| formula | symmetry | case | method | remark | result | experiment |
|---|---|---|---|---|---|---|
| LaCoPtAs₂ | #119 | - | optB88-vdW | - | computed band gap 0.00 eV | - |
| Bi2Te2O7 | C2/m | - | BEEF-vdW | - | volume 18.1 Å³/atom | - |
| wurtzite GaN | P63mc | +2.25% shear strain between [11-20] and [1-100] | r²SCAN | - | energy relative to the unstrained cell 2.069 meV/atom; shear stress 2.591 GPa | - |
| Ba₄Au₂AsP | #10 | - | GGA-PBEsol | - | computed band gap 0.52 eV | - |
| CsKNaSb | #164 | -4.5% uniaxial strain along [11-20], other dimensions held | GGA-PBEsol | - | computed band gap 0.52 eV | - |
| Pt₆AuBi | #225 | - | HISS | - | lowest optical phonon at the zone centre (negative if imaginary) 57.22 cm⁻¹ | - |
| KNa2P | Pmmn | +0.75% biaxial strain in the (001) plane | HSE | - | computed band gap 0.87 eV | - |
| Sb₃GaP₄ | #156 | - | WC | - | hole mass (harmonic mean over directions) 0.296 m_e | - |
| Ti₂PdSb₃ | #115 | on the lattice of Hf2PdSb3 | MACE-MPA-0 (machine-learned potential) | - | lowest optical phonon at the zone centre (negative if imaginary) -50.52 cm⁻¹ | - |
| HfZrO₄ (hafnium zirconate) | #119 | - | r²SCAN | without LO-TO splitting | highest zone-center phonon 645 cm-1 | - |
| Zn₂TeSe | #115 | - | Stillinger-Weber (force field) | - | energy of mixing from ZnTe and ZnSe in the F-43m structure 16.90 meV/atom | - |
| W₂GaC | #194 | - | HSE | - | volume 13.2 Å³/atom | - |
| La₂Ag₃Al | #8 | - | r²SCAN | - | electron-phonon coupling constant λ 0.501; electrons' mean free path at 300 K 3.720 nm | - |
| Ba₃HfSn₂O₉ | #164 | - | LDA+U | - | mean electronic relative permittivity 4.617; long-wavelength refractive index (mean over directions) 2.149; birefringence (extraordinary less ordinary index) -0.002 | - |
| TaIr₅ | #12 | - | GGA-PBEsol | - | density of states within about 0.2 eV of the Fermi level 0.862 states/eV per atom; shear modulus (Hill average) 208.7 GPa; Young's modulus (Hill average) 524.2 GPa; Poisson's ratio (Hill average) 0.256; longitudinal speed of sound in a polycrystal 5.405 km/s; transverse speed of sound in a polycrystal 3.095 km/s | - |
| MoS₃ (molybdenum(VI) sulfide) | #74 | +1% biaxial strain in the (001) plane | HSE | - | lowest optical phonon at the zone centre (negative if imaginary) -274.5 cm⁻¹ | - |
| TiNb3Pd8 | Immm | - | GGA-PBEsol | doubtful: the cell and its end members may not have kept one structure | energy of mixing from NbPd2 and TiPd2 in the I4/mmm structure -7.523 meV/atom | - |
| Mg4Se3O5 | R3 | - | DFT-LDA | - | electron effective mass 1.12 m_e | - |
| SrP | #187 | - | PET-MAD-S 1.6 (machine-learned potential) | - | volume 28.5 Å³/atom | SrP (P-62m): volume = 28.14 Å³/atom (diffraction) |
| NaIn2I2Cl | C2/c | - | PET-OMat-S (machine-learned potential) | - | formation energy -0.99 eV/atom | - |
| Y₃NiCu₂Al₃ | #189 | - | GGA-PBEsol | without LO-TO splitting | highest zone-center phonon 293 cm-1 | - |
| BaSrPdAl | #160 | - | r²SCAN | - | resistivity at 300 K 71.5 μΩ cm | - |
| La₂RuCuC | #123 | - | SevenNet-0 (machine-learned potential) | - | lowest optical phonon at the zone centre (negative if imaginary) -69.40 cm⁻¹ | - |
| Zn₂Cd₃SeS₄ | #8 | - | GGA-PBEsol | without LO-TO splitting | highest zone-center phonon 314 cm-1 | - |